According to MACE-MPA-0+D3(BJ) (machine-learned potential), Al2InB2N5 (Imm2, #44) (uniaxial [001] strain of -1.5%) has an atomic volume of 9.1 Å³/atom.

At the r2SCAN+D3(BJ)-ATM level, Ag2Pt5Pd (Immm, #71) shows an atomic volume of 15.5 Å³/atom.

Experiment gives Te (P3121) a volume of 34.00 Å³/atom (diffraction). At the LDA level, Te (Pm-3m, #221) shows an atomic volume of 31.3 Å³/atom.

According to r²SCAN, Au3Hf2Mg (P4/mmm, #123) (10 GPa) has an atomic volume of 17.4 Å³/atom.

According to GGA-PBEsol, NiPdAg3 (P2/m, #10) (8 GPa) has an atomic volume of 14.3 Å³/atom.

At the r2SCAN+D3(BJ) level, ZrClBr2 (Ama2, #40) shows an atomic volume of 29.6 Å³/atom.

According to rVV10, Rb2NaAgTiSe4 (C222) has an atomic volume of 31.3 Å³/atom.

At the r²SCAN level, Al2GaGe (R3m, #160) shows an atomic volume of 18.8 Å³/atom.